We ran DFT-PBEsol on B5P2AsSb2 in R3m, #160 (R3m-ordered, unlike-pair fraction 12%) and found that its calculated bandgap energy is 0.29 eV.

When TlInB2O6 in R-3, #148 (biaxially strained by -3% in the (11-20) plane) is calculated with DFT-r2SCAN, the cell length c is 15.34 Å, the mass density is 6.800 g/cm3, the mean NN distance is 1.528 Å, the minimum first-shell coordination distance d_min of In is 2.108 Å, the d_max from In to its first coordination shell is 2.178 Å and the out-of-plane strain normal to (11-20) is 2.728 %.

When Pb3Zn3Se5Te in P3m1, #156 is calculated with SevenNet-0 (machine-learned potential), the atomic volume is 31.6 Å3/atom.

When Fe5Ge2 in Ibam, #72 (biaxially strained by +1% in the (001) plane) is calculated with DFT-PBEsol, the magnetic moment is 1.33 Bohr magnetons per atom.

When Sr2SH2 in P-3m1, #164 is calculated with DFT-HSE06, the lattice parameter a is 4.213 Å, the cell length c is 6.873 Å, the mass density is 3.289 g/cm3, the mean NN distance is 2.609 Å, the minimum first-shell coordination distance d_min of S is 2.992 Å and the d_max from S to its first coordination shell is 2.992 Å.

When AuSbAs in P213 (at 1 GPa) is calculated with DFT-r2SCAN, the atomic volume is 22.6 Å3/atom.

When Ti2VSSe5 in P3m1, #156 (+1.5% [11-20]/[1-100] shear strain) is calculated with rev-vdW-DF2, the mean NN distance is 2.498 Å, the minimum first-shell coordination distance d_min of S is 2.368 Å and the d_max from S to its first coordination shell is 2.381 Å.

When AuNi8CuSn2 in P3m1, #156 is calculated with DFT-r2SCAN, the enthalpy of formation is 0.04 eV atom⁻¹.

When MgSc2N in P63/mmc, #194 (biaxially strained by -3% in the (0001) plane) is calculated with DFT-r2SCAN (remark: doubtful), the energy relative to the unstrained structure is 24.86 meV per atom.

We ran r2SCAN+SOC on Sc2FeGa4Sn2 in I4/mmm, #139 (biaxially strained by +0.75% in the (001) plane) (remark: doubtful) and found that its electronic DOS in a window of about ±0.2 eV centered on the Fermi energy is 0.249 states/eV per atom.

When chalcopyrite AgAlS2 in I-42d (+1% biaxial strain in the (100) plane) is calculated with AM05, the calculated bandgap energy is 1.89 eV. In the lab, unstrained AgAlS2 (chalcopyrite, I-42d) shows a band gap of 3.13 eV.

When Sc2AuGa3 in P3m1 (+1.8% shear strain between [0001] and [11-20]) is calculated with WC, the electronic DOS in a window of about ±0.2 eV centered on the Fermi energy is 0.261 states/eV per atom.

We ran PBEsol0 on HgZn5Se2Te4 in P3m1, #156 and found that its calculated Eg (direct) is 1.329 eV.

We ran DFT-r2SCAN on Ni7Ge in P-6m2, #187 (biaxially strained by +3.6% in the (0001) plane) (remark: doubtful) and found that its atomic volume is 11.3 Å3/atom.

We ran DFT-r2SCAN on CuInSn in R3m, #160 and found that its electronic DOS in a window of about ±0.2 eV centered on the Fermi energy is 0.400 states/eV per atom and its ⟨vF⟩ is 11.01 10⁵ m/s.

We ran MS1 on Ti2Ni4InGa in P4/mmm, #123 and found that its electronic DOS in a window of about ±0.2 eV centered on the Fermi energy is 0.952 states/eV per atom.

We ran DFT-HSE06 on TiMoTaO6 in P-31c, #163 and found that its calculated bandgap energy is 1.64 eV.

We ran DFT-r2SCAN on alpha-Sr2VO4 in I4/mmm and found that its lattice parameter a is 3.801 Å, its cell length c is 12.72 Å, its mass density is 5.243 g/cm3 and its mean NN distance is 2.100 Å. Measurements on Sr2VO4 (I4/mmm) find a = 3.837, c = 12.543 Å (powder, 280 K, high-resolution synchrotron XRD).

When InSe in Pnnm is calculated with DFT-PBEsol, the lattice parameter a is 4.459 Å, the cell parameter along the b axis is 11.03 Å, the cell length c is 4.122 Å, the mass density is 6.349 g/cm3 and the mean NN distance is 2.641 Å. Measurements on InSe (phase not stated) find a density of 5.55 g/cm³.

When Y2Cr2C3 in C2/m, #12 is calculated with DFT-HSE06, the calculated bandgap energy is 0.00 eV.

When Hg2PoTe in P4/mmm is calculated with HSE12 (remark: without LO-TO splitting), the highest phonon wavenumber at q = 0 (without LO–TO splitting) is 102 cm-1.

When Sr2ZrO2S2 in I4/mmm, #139 is calculated with DFT-PBEsol, the enthalpy of formation is -2.72 eV atom⁻¹.

When BeAu2SiTeSe3 in P1, #1 is calculated with DFT-r2SCAN, the orientationally averaged effective hole mass (harmonic average) is 0.283 m_e.

We ran MACE-MPA-0 (machine-learned potential) on Fe2CoNi in P4/mmm, #123 and found that its lowest ω_opt(Γ) (< 0 if imaginary) is 166.9 cm-1.